{"compound": "IrTa7", "space_group": "I4/mmm, #139", "method": "SevenNet-0 (machine-learned potential)", "remark": "without LO-TO splitting", "highest Γ-point phonon frequency [cm⁻¹]": 123}
{"compound": "ordered LaSe0.5S1.5", "space_group": "Imm2, #44", "method": "DFT-PBEsol", "electron effective mass m* [m0]": 0.44}
{"compound": "BaZnOS", "space_group": "P63mc", "method": "PBEsol+U", "εs": 11.8}
{"compound": "SrPdAu4", "space_group": "F-43m", "method": "DFT-r2SCAN", "average volume per atom [Å³/atom]": 20.1}
{"compound": "TiW4", "space_group": "P-1", "method": "DFT (LDA)", "DOS within ~0.4 eV of EF [states/eV per atom]": 0.636}
{"compound": "Sc2Se2Te", "space_group": "Immm, #71", "method": "DFT-PBEsol", "remark": "without LO-TO splitting", "highest Γ-point phonon frequency [cm⁻¹]": 253}
{"compound": "BFe", "space_group": "Cmcm, #63", "method": "BEEF-vdW", "net magnetization [Bohr magnetons per atom]": 0.77, "experimental value": "BFe (beta-BFe type, Pnma): saturation moment per atom 0.55 μB (4 K, magnetometry)"}
{"compound": "NbPd2", "space_group": "Immm, #71", "method": "r2SCAN+SOC", "DOS within ~0.2 eV of EF [states/eV per atom]": 0.593, "average electron speed at the Fermi level [10⁵ m/s]": 5.644}
{"compound": "Pd2Ta3", "space_group": "I4/mmm, #139", "system": "biaxial ε∥ = +1%, (001) plane", "method": "r2SCAN-L", "remark": "doubtful", "elastic strain energy [meV/atom]": 2.560}
{"compound": "AlLiMgO3", "space_group": "Imm2, #44", "method": "MVS", "calculated Eg^dir [eV]": 6.530}
{"compound": "HfMgO3", "space_group": "R32, #155", "method": "DFT-PBEsol", "long-wavelength index of refraction (isotropic average)": 2.005, "birefringence (ne − no)": 0.104}
{"compound": "RaSnCl3F3", "space_group": "P1", "method": "DFT-r2SCAN", "remark": "doubtful", "hole effective mass (harmonic mean over directions) [m0]": 5.976}
{"compound": "Al2AsGaP2", "space_group": "I-4m2, #119", "system": "+1.5% axial strain in the [110] direction", "method": "DFT-r2SCAN", "⟨ε⊥⟩ [%]": -0.466}
{"compound": "CdInLi2", "space_group": "F-43m, #216", "method": "DFT-r2SCAN", "λ": 0.358, "average distance an electron travels between collisions at room temperature [nm]": 16.06}
{"compound": "Hf2Ti3VIn2C2", "space_group": "Fmmm", "method": "SevenNet-0 (machine-learned potential)", "remark": "doubtful: the cell and its end members may not have kept one structure", "HfTi2InC–HfV2InC mixing energy (P4/mmm endmembers as reference) [meV/atom]": 3.839}
{"compound": "InAl5N4As2", "space_group": "R3", "system": "+2.4% biaxial strain in the (0001) plane", "method": "PET-OMAD-S (machine-learned potential)", "elastic strain energy [meV/atom]": 12.64, "mean in-plane normal stress in the tension-positive convention [GPa]": 5.262}
{"compound": "orthorhombic CaGeO3 perovskite", "system": "biaxial ε∥ = -2.25%, (100) plane", "method": "evGW0@PBEsol", "calculated Eg^dir [eV]": 4.946}
{"compound": "HfZrTa2Ge2", "space_group": "I4mm", "method": "DFT-r2SCAN", "remark": "without LO-TO splitting", "highest Γ-point phonon frequency [cm⁻¹]": 241}
{"compound": "ordered Hf0.5Ti0.5Zn", "space_group": "P4mm, #99", "system": "in the HfTiAg2 lattice", "method": "DFT-PBEsol", "DOS within ~0.2 eV of EF [states/eV per atom]": 0.799, "average electron speed at the Fermi level [10⁵ m/s]": 3.247}
{"compound": "Mg2NaP2Rb", "space_group": "P4mm, #99", "method": "SG4", "bulk modulus [GPa]": 25}
{"compound": "Li3S2SbSe2", "space_group": "Fmm2, #42", "method": "PET-OMat-S+D3(BJ) (machine-learned potential)", "polycrystalline transverse sound velocity [km s⁻¹]": 1.999, "elastic Debye temperature θD [K]": 236.5}
{"compound": "AsBaPt2", "space_group": "I-42d, #122", "method": "BEEF-vdW", "remark": "doubtful", "DOS within ~0.2 eV of EF [states/eV per atom]": 0.315}
{"compound": "Co2CuW", "space_group": "I4/mmm, #139", "method": "DFT-HSE06", "remark": "doubtful: a missing or small moment may come from starting with too little spin, or none", "softest optical mode frequency at q = 0 (negative if unstable) [cm⁻¹]": 145.0}
{"compound": "Lu5ScWO12", "space_group": "P1", "method": "DFT-PBEsol", "E_form [eV atom⁻¹]": -3.37}